Simulation summary

tetragonal Ca4Cd [I4/m]; HSE06 hybrid DFT; computed E_gap: 0.00 eV
In4Sb3P [Cm], +2% uniaxial strain along [001]; HISS; computed E_gap: 0.27 eV
SbP3 [R3]; DFT (PBEsol); computed E_gap: 0.52 eV
monoclinic CdSnBiSb [Cm]; HISS; computed E_gap: 0.00 eV
trigonal In5GaP5As [P3m1], +1% biaxial strain in the (11-20) plane; DFT (PBEsol); computed E_gap: 0.00 eV
α-SnS [Pnma], -1% biaxial strain in the (100) plane; HSE06 hybrid DFT; computed E_gap: 1.23 eV [observed: unstrained SnS (orthorhombic layered, Pnma): band gap 1.15 eV (80 K, optical absorption)]
trigonal HgMn3SeTe3 [P3m1], on the lattice of HgZn3SeTe3; DFT (PBEsol); computed E_gap: 0.00 eV
tetragonal LuHfZr2N [P4/mmm]; HSEsol+SOC; computed E_gap: 0.00 eV
rock-salt NaCl [Fm-3m], +2.4% biaxial strain in the (110) plane, other dimensions held; GW (G0W0@LDA); computed E_gap: 7.87 eV [observed: unstrained NaCl (Fm-3m): band gap 8.5 eV]
orthorhombic ordered Ti0.5Hf0.5Ga0.5Al0.5 [Pmmm], on the lattice of TiNbGaAl; WC; computed E_gap: 0.00 eV
orthorhombic Pb3HgSeTe3 [Amm2]; DFT (PBEsol); computed E_gap: 0.00 eV
chalcopyrite CuGaS2 [I-42d]; TASK; computed E_gap: 1.85 eV [observed: band gap 2.43 eV]
monoclinic ordered InP0.5Sb0.5 [Cm]; OFR2 (remark: doubtful: the gap is so narrow that the bands may be crossed or inverted); computed E_gap: 0.04 eV
hexagonal NaLa2C3O9F [P-6m2]; HISS; computed E_gap: 7.05 eV
η-Ti3N2 [R-3m]; HSE06 hybrid DFT; computed E_gap: 0.00 eV
rhombohedral CaY2TiO6 [R3], on the lattice of CaIn2TiO6; DFT (PBEsol); computed E_gap: 3.71 eV
tetragonal SiTe2 [I-42d]; HSE06 hybrid DFT; computed E_gap: 1.75 eV
orthorhombic ordered Ga0.5Al0.5P0.25As0.75 [Fmm2]; HSE06 hybrid DFT; computed E_gap: 2.02 eV
rhombohedral ordered Hg0.75Cd0.25Se [R3m], on the lattice of Hg3ZnSe4; HSE06 hybrid DFT; computed E_gap: 0.23 eV
trigonal NbWSSe3 [P3m1], +1.6% biaxial strain in the (0001) plane, other dimensions held; rVV10; computed E_gap: 0.00 eV
tetragonal Sc3WZn2 [P4/mmm]; HSE06 hybrid DFT (remark: doubtful: it relaxed to a cell whose proportions differ from the given one's by over 8%); computed E_gap: 0.00 eV
orthorhombic Ba4CuAg7 [Fmm2]; r2SCAN meta-GGA; computed E_gap: 0.00 eV
tetragonal Cs2Rb2OAt2 [I4/mmm]; HSE06 hybrid DFT; computed E_gap: 2.02 eV
PtPdTe3Se [Cm]; rVV10; computed E_gap: 0.00 eV
tetragonal LaYGeMoO8 [I-4]; HSE06 hybrid DFT; computed E_gap: 4.02 eV
monoclinic ordered Sn0.5Ge0.5Se0.5Te0.5 [P21/m], -1% uniaxial strain along [010]; HSE06 hybrid DFT (remark: doubtful: the step to a band edge, which was taken from another method's bands, may not hold here); computed E_gap: 0.69 eV
cubic FrAt [Pm-3m]; DFT (PBEsol); computed E_gap: 2.53 eV
tetragonal ordered AgIn0.5Ga0.5Te2 [I-4], at 8 GPa; GW (G0W0@HSE06); computed E_gap: 1.79 eV [observed: AgIn0.5Ga0.5Te2 (alloy, I-42d): band gap 1.16 eV (film, 295 K, optical absorption edge)]
rhombohedral NaGeAs [R3m]; HSE06 hybrid DFT; computed E_gap: 0.78 eV
cubic ZrAl3 [Pm-3m], at 12 GPa; GW (G0W0@PBEsol); computed E_gap: 0.00 eV [observed: ZrAl3 (tetragonal, I4/mmm) at ambient pressure: band gap 0 eV (a metal, no gap)]
marcasite-type RuSb2; HSE06 hybrid DFT; computed E_gap: 0.49 eV [observed: band gap 0.3 eV (powder, 300 K, thermal activation of conductivity)]
cubic ordered Mg0.75Hg0.25S [P-43m], +1% biaxial strain in the (110) plane; HSE06 hybrid DFT; computed E_gap: 2.89 eV